According to rVV10, ordered Al0.25In0.75S2 (Cm) has an average volume per atom of 22.5 Å3/atom. According to PBEsol+D3(BJ), BaSrAuAs (F-43m) has an average volume per atom of 27.3 Å3/atom. According to r²SCAN, AcZn2VN4 (I-42m) has an average volume per atom of 13.2 Å3/atom. According to PET-OMAD-S (machine-learned potential), Ba2Rh4Ge2AsP (Amm2) has an average volume per atom of 20.4 Å3/atom. According to LDA, BaRhAsO6 (P312) (remark: doubtful: the cell isn't fully relaxed) has an average volume per atom of 13.8 Å3/atom. According to MACE-MPA-0+D3(BJ) (machine-learned potential), BTe (P-3m1) (remark: doubtful: it relaxed to a cell whose proportions differ from the given one's by over 8%) has an average volume per atom of 19.1 Å3/atom. According to GGA-PBEsol, LaCo2Ge2 (I4/mmm) (remark: doubtful: it relaxed to a cell whose proportions differ from the given one's by over 8%) has an average volume per atom of 16.5 Å3/atom. According to GGA-PBEsol, K2ZnCdSTe2 (Cm) has an average volume per atom of 30.7 Å3/atom. According to optB88-vdW, D022 Pd3In has an average volume per atom of 16.6 Å3/atom. At the vdW-DF2 level, NaAuO2 (Cmcm) shows an average volume per atom of 15.9 Å3/atom. At the r²SCAN level, cubic perovskite CsYbCl3 (Pm-3m) (+1.6% uniaxial strain along [110]) shows an average volume per atom of 31.9 Å3/atom. At the WC level, PbSi2CGe2 (P3m1) (+2% isotropic strain within the (11-20) plane) shows an average volume per atom of 21.4 Å3/atom. At the r2SCAN+rVV10 level, ordered Sn0.2Ge0.8 (Imma) (+1.2% isotropic strain within the (100) plane) shows an average volume per atom of 25.3 Å3/atom. At the PET-OMAD-S (machine-learned potential) level, A15 Cr3Si (-1% isotropic strain within the (111) plane) shows an average volume per atom of 11.0 Å3/atom. In experiments on unstrained Cr3Si (Pm-3n), the volume is 11.81 Å³/atom (diffraction). According to r2SCAN+rVV10, K4NiP2S8 (P-1) has an average volume per atom of 25.0 Å3/atom. According to SevenNet-0 (machine-learned potential), MgSc2SiO6 (R3) has an average volume per atom of 10.3 Å3/atom. At the r²SCAN level, Ca2LaBiO6 (R-3) shows an average volume per atom of 15.4 Å3/atom. According to GGA-PBEsol, BaScSi (P4/nmm) has an average volume per atom of 27.9 Å3/atom. At the GGA-PBEsol level, KLi2P (Fm-3m) shows an average volume per atom of 17.9 Å3/atom. At the LDA level, GaAl2InPAs3 (Pm) shows an average volume per atom of 23.0 Å3/atom. According to PET-OMat-S (machine-learned potential), MgZn4Se3Te2 (R3m) (+2% isotropic strain within the (0001) plane) has an average volume per atom of 27.6 Å3/atom. At the GGA-PBEsol level, SrMg4SO4 (C2/m) shows an average volume per atom of 12.9 Å3/atom. At the GGA-PBEsol level, Sc2GaN3 (I4/mmm) (-1% biaxial strain in the (001) plane) shows an average volume per atom of 10.5 Å3/atom. According to r2SCAN+D3(BJ), HfVSnS6 (R3) has an average volume per atom of 21.1 Å3/atom. At the AM05 level, Pd3Mg2In (P-3m1) shows an average volume per atom of 16.3 Å3/atom. At the HSE level, Mg2Zr2Ag (I4/mmm) shows an average volume per atom of 21.3 Å3/atom. At the MACE-MPA-0 (machine-learned potential) level, MnNi4 (Immm) shows an average volume per atom of 11.3 Å3/atom. At the rigid-ion Morse (force field) level, TiGe2O6 (P-31m) shows an average volume per atom of 9.8 Å3/atom. At the GGA-PBEsol level, Au4Ag3 (I4/mmm) shows an average volume per atom of 16.8 Å3/atom. At the BEEF-vdW level, ordered TiS0.5Se1.5 (Pm) (+3% axial strain in the [100] direction) shows an average volume per atom of 23.8 Å3/atom. According to MACE-MPA-0+D3(BJ) (machine-learned potential), MgLa2TiO6 (R-3) has an average volume per atom of 12.1 Å3/atom. In the lab, MgLa2TiO6 (P21/c) shows a volume of 12.10 Å³/atom (diffraction). At the GGA-PBEsol level, Ca2Au2PSb (P3m1) (under 1 GPa) shows an average volume per atom of 21.9 Å3/atom.